Calculated properties

SrGeCO (space group #160) by GGA-PBEsol => D(E) averaged from about 0.2 eV below to about 0.2 eV above E<sub>F</sub> 1.156 states/eV per atom, mean Fermi velocity ⟨v<sub>F</sub>⟩ 1.740 10⁵ m/s
silicon disulfide (SiS<sub>2</sub>), nanosheet by PBE+SOC => ionization potential 5.51 eV
Sr<sub>2</sub>HfZrO<sub>6</sub> (space group #14), +2.4% (001) biaxial strain, out-of-plane dimension fixed by GGA-PBE => electron band mass 0.68 m_e
GaAl<sub>4</sub>P<sub>5</sub> (space group #160) by GGA-PBEsol => volume per atom 20.4 Å³/atom
GaNO4 (space group P3121) by MACE-MPA-0 (machine-learned potential) => volume per atom 10.8 Å³/atom
LiCuCl2 (space group P4/mmm) by GGA-PBEsol (remark: without LO-TO splitting) => ω<sub>max</sub>(Γ) 246 cm-1
Ga<sub>3</sub>InO<sub>6</sub> (space group #8), under 5 GPa by HSE06@PBE => calculated bandgap energy 3.55 eV [observed: (In0.25Ga0.75)2O3 (alloy): band gap = 4.55 eV (film)]
TaNO (space group C2/m) by HSE06@PBE => calculated minimum direct band gap 3.788 eV [observed: smallest direct gap = 2.59 eV (powder, optical)]
HfTi<sub>3</sub>O<sub>8</sub> (space group #115), -1% biaxial strain parallel to (100) by GFN1-xTB (tight binding) => volume per atom 10.8 Å³/atom
NaMgHBr2 (space group Pmmm) by MACE-MPA-0 (machine-learned potential) => volume per atom 21.5 Å³/atom
Al<sub>8</sub>P<sub>5</sub>As<sub>3</sub> (space group #6) by GFN1-xTB (tight binding) => compression modulus 69 GPa
Al3PAs2 (space group Imm2) by GGA-PBEsol => reciprocal of the direction-averaged inverse hole effective mass 0.271 m_e, Hill shear modulus 41.56 GPa, Hill-averaged Young's modulus 105.7 GPa, ν<sub>VRH</sub> 0.271, calculated Vickers hardness (empirical relation) 6.275 GPa
rutile-type zirconia (space group #136) by optB88-vdW (remark: doubtful: it includes the strain energy of another functional's geometry) => ΔE vs. fluorite phase 6.47 meV/atom
Ni<sub>2</sub>Bi<sub>2</sub>S<sub>3</sub>Se<sub>3</sub> (space group #146) by rev-vdW-DF2 => volume per atom 22.1 Å³/atom
InSbSeTe<sub>2</sub>, nanosheet by GGA-PBE => calculated minimum direct band gap 0.156 eV
double perovskite Ba<sub>2</sub>FeWO<sub>6</sub> (space group #225), -1% biaxial strain parallel to (001) by GGA-PBEsol => magnetic moment per atom 0.40 Bohr magnetons per atom
PtNiGeSi (space group Pmn21), -1.5% uniaxial strain along [010] by MACE-MPA-0 (machine-learned potential) => volume per atom 14.5 Å³/atom
vanadium nitride (VN) (space group #186) by GGA-PBE (remark: doubtful: it includes the strain energy of another functional's geometry) => ΔH<sub>f</sub> -0.74 eV atom⁻¹ [observed: VN (B1, Fm-3m): formation enthalpy = -217.3 kJ/mol, or -1.126 eV/atom]
AlVGe2 (space group R3m) by revPBE => ΔH<sub>f</sub> 0.15 eV atom⁻¹
ScInAlN3 (space group P3m1), -1.5% biaxial strain in the (10-10) plane by DFT-LDA => electron band mass 0.52 m_e
PbSe, sheet by r2SCAN meta-GGA => ionization potential 4.60 eV
Si<sub>3</sub>Ge<sub>5</sub> (space group #25), -1.5% biaxial strain parallel to (100) by r2SCAN meta-GGA (remark: without LO-TO splitting) => ω<sub>max</sub>(Γ) 488 cm-1
germanium-III, uniaxial strain ∥ [110]: +1.2% by GLLB-SC => calculated bandgap energy 0.38 eV
CdSnO3 (space group R32) by PBE+D3(BJ) => compression modulus 140 GPa [observed: CdSnO3 (phase not stated): bulk modulus = 185 GPa]